DFT results

We ran r2SCAN on α-Si$_{3}$N$_{4}$ (P31c, No. 159) and found that its calculated band-gap energy is 5.34 eV. When Si3N4 (P31c) is measured, the optical gap is 5.6 eV (powder, diffuse reflectance edge).

When wurtzite CdO is calculated with HSE06, the calculated band-gap energy is 1.11 eV. Measurements on CdO (Fm-3m) find an optical gap of 2.5 eV.

We ran HSE06 on Ca2 Cl1 Fe1 O3 (P4/nmm, No. 129) and found that its calculated band-gap energy is 3.87 eV. As measured, it has a band gap of 2.19 eV (ellipsometry).

We ran HSE06 on Pt2 Se3 Tl1 (P$\bar{3}$m1, No. 164) and found that its calculated band-gap energy is 0.57 eV.

When N6 Ti1 Y8 (R$\bar{3}$, No. 148) is calculated with r2SCAN, the calculated band-gap energy is 0.00 eV.

We ran DD-r2SCANH with spin-orbit coupling on Al1 Be1 In1 Te4 (I$\bar{4}$, No. 82) and found that its calculated band-gap energy is 1.73 eV.

When GaAsF6 (R-3) is calculated with HSE06, the calculated band-gap energy is 5.48 eV.

When Al1 As3 Ba3 (Cmce, No. 64) is calculated with r2SCAN, the calculated band-gap energy is 0.96 eV.

When Au2 Be1 Ge1 Se4 (I$\bar{4}$, No. 82) is calculated with HSE06, the calculated band-gap energy is 0.59 eV.

When As1 V1 Zr1 (Pnma, No. 62) is calculated with r2SCAN, the calculated band-gap energy is 0.00 eV.

We ran r2SCAN on Ag5GaSn (C2/c) and found that its calculated band-gap energy is 0.00 eV.

We ran G0W0 with spin-orbit coupling on ordered Ga$_{0.5}$Al$_{0.5}$N (Pna2$_{1}$, No. 33) and found that its calculated band-gap energy is 4.89 eV.

We ran HSE06 on monazite-type CaSeO$_{4}$ (P2$_{1}$/c, No. 14) and found that its calculated band-gap energy is 5.89 eV.

We ran GW (G₀W₀@r2SCAN) on O7 Sc2 Si2 (P2$_{1}$/c, No. 14) and found that its calculated band-gap energy is 8.05 eV.

When Mn1 Ni1 O6 Y2 (P2$_{1}$/c, No. 14) is calculated with HSE06, the calculated band-gap energy is 3.02 eV. Experiment gives it a band gap of 1.68 eV (monoclinic B-site ordered double perovskite, ceramic, UV-visible absorption).

We ran DD-RSH-CAM with spin-orbit coupling on half-Heusler LiZnAs (F$\bar{4}$3m, No. 216) and found that its calculated band-gap energy is 1.61 eV. In experiments on it, the band gap is 1.51 eV.

When La1 N4 P1 Zn2 (I$\bar{4}$2m, No. 121) is calculated with HSE06, the calculated band-gap energy is 3.19 eV.

We ran HSE06 on K2 O4 Te1 (P2$_{1}$/c, No. 14) and found that its calculated band-gap energy is 4.11 eV.

We ran HSE06 with spin-orbit coupling on Ca1 N6 (Fddd, No. 70) and found that its calculated band-gap energy is 4.80 eV.

When ordered MgTe$_{0.5}$S$_{0.5}$ (I$\bar{4}$2d, No. 122) is calculated with HSE06, the calculated band-gap energy is 3.40 eV.

When calcium ferrite-type CaAl$_{2}$O$_{4}$ (Pnma, No. 62) is calculated with HSE06, the calculated band-gap energy is 6.75 eV.

When K3AuO (Pm-3m) is calculated with HSE06, the calculated band-gap energy is 1.47 eV.

We ran HSE06 on Cu2GeTe2S (Cmc21) and found that its calculated band-gap energy is 0.48 eV.

When Mg1 Te3 Zn2 (Cc, No. 9) is calculated with TASK, the calculated band-gap energy is 3.12 eV.

We ran HSE06 on sulvanite Cu$_{3}$NbS$_{4}$ (P$\bar{4}$3m, No. 215) and found that its calculated band-gap energy is 2.63 eV.

We ran HSE06 on Ca2 Hg1 O3 (R$\bar{3}$m, No. 166) and found that its calculated band-gap energy is 3.59 eV.

We ran DD-r2SCANH with spin-orbit coupling on BaTiN2 (P4/nmm) and found that its calculated band-gap energy is 1.86 eV.

When ordered CdTe$_{0.2}$Se$_{0.8}$ (P3m1, No. 156) is calculated with G0W0 with spin-orbit coupling, the calculated band-gap energy is 0.78 eV. In experiments on CdTe0.2Se0.8 (alloy, P63mc), the band gap is 1.56 eV (film, optical absorption).

We ran HSE06 on trigonal Bi$_{2}$Ge$_{2}$Te$_{5}$ and found that its calculated band-gap energy is 1.03 eV.

When C2 F5 La1 N4 Sr3 (Cm, No. 8) is calculated with HSE06+D3, the calculated band-gap energy is 5.53 eV.

We ran HSE06 on Ba2 F2 Te1 (P$\bar{3}$m1, No. 164) and found that its calculated band-gap energy is 3.05 eV.

We ran DD-r2SCANH with spin-orbit coupling on Cd2 Mg1 S3 (Cmc2$_{1}$, No. 36) and found that its calculated band-gap energy is 3.64 eV.